Computed values

When monoclinic C$_{4}$H$_{4}$O$_{2}$ in P2$_{1}$, monoclinic (at 0.5 GPa) is calculated with DD-r2SCANH, the calculated lowest direct band-gap energy E$_{dir}$ is 7.106 eV. In the lab, unstrained SnO2 (rutile, P42/mnm) shows a band gap of 3.5 eV. We ran HSE06 hybrid DFT on SnO2 in I4/m (on the lattice of PbO2) and found that its calculated lowest direct band-gap energy E$_{dir}$ is 2.524 eV. We ran LAK on TiSrP₂O₈ in No. 164 and found that its calculated lowest direct band-gap energy E$_{dir}$ is 2.806 eV. We ran HSE12s on rhombohedral Ti$_{2}$PtNiSi$_{2}$ in R3m, rhombohedral and found that its calculated lowest direct band-gap energy E$_{dir}$ is 1.629 eV and its median ħω of optical transitions is 3.303 eV. In experiments on Li3VO4 (Pmn21), the optical gap is 3.87 eV (single crystal, UV-visible transmission edge). When Li3VO4 in I-43m is calculated with HSE06 hybrid DFT, the calculated lowest direct band-gap energy E$_{dir}$ is 4.168 eV, the shear modulus (VRH average) is 69.08 GPa, the VRH-averaged elastic modulus E is 166.6 GPa, the elastic tensor component C$_{11}$ is 146.7 GPa, the elastic tensor component C$_{12}$ is 68.30 GPa and the elastic tensor component C$_{44}$ is 101.0 GPa. When rhombohedral CdZn$_{5}$S$_{6}$ in R3, rhombohedral (+4.5% uniaxial strain along [11-20]) is calculated with PBEsol+U, the calculated lowest direct band-gap energy E$_{dir}$ is 1.930 eV. We ran evGW0@r2SCAN on triclinic C$_{6}$H$_{14}$N$_{4}$O$_{4}$S$_{2}$ in P$\bar{1}$, triclinic (at 1 GPa) and found that its calculated lowest direct band-gap energy E$_{dir}$ is 5.971 eV. When triclinic KGaBr$_{6}$ in P1, triclinic (-3% uniaxial strain along [001]) is calculated with HSE06 hybrid DFT, the calculated lowest direct band-gap energy E$_{dir}$ is 3.448 eV. We ran r2SCAN0 on trigonal Cd$_{2}$Al$_{2}$Se$_{3}$Te$_{2}$ in P$\bar{3}$m1, trigonal (-3% biaxial strain in the (0001) plane) and found that its calculated lowest direct band-gap energy E$_{dir}$ is 2.730 eV. When cubic AgBaCoH$_{6}$ in F$\bar{4}$3m, cubic is calculated with M05, the calculated lowest direct band-gap energy E$_{dir}$ is 4.818 eV. We ran HSE12s on trigonal Hg$_{3}$Cd$_{3}$SSe$_{5}$ in P3m1, trigonal and found that its calculated lowest direct band-gap energy E$_{dir}$ is 0.648 eV. When hexagonal barium nickelate in P6$_{3}$mc, hexagonal (+0.75% biaxial strain in the (0001) plane) is calculated with r2SCAN meta-GGA, the calculated lowest direct band-gap energy E$_{dir}$ is 1.726 eV. When wurtzite-derived beryllium silicon nitride (-1.5% biaxial strain in the (001) plane) is calculated with HSEsol, the calculated lowest direct band-gap energy E$_{dir}$ is 6.446 eV. We ran r2SCANh on tetragonal Pb$_{2}$Cd$_{2}$SnS$_{5}$ in I4mm, tetragonal (+1% biaxial strain in the (110) plane) and found that its calculated lowest direct band-gap energy E$_{dir}$ is 1.272 eV. When monoclinic PbRuO$_{3}$ in P2$_{1}$/m, monoclinic (at 4 GPa) is calculated with r2SCANh, the calculated lowest direct band-gap energy E$_{dir}$ is 1.108 eV. When monoclinic SnFBr in P2$_{1}$/m, monoclinic is calculated with r2SCAN+rVV10, the calculated lowest direct band-gap energy E$_{dir}$ is 3.062 eV.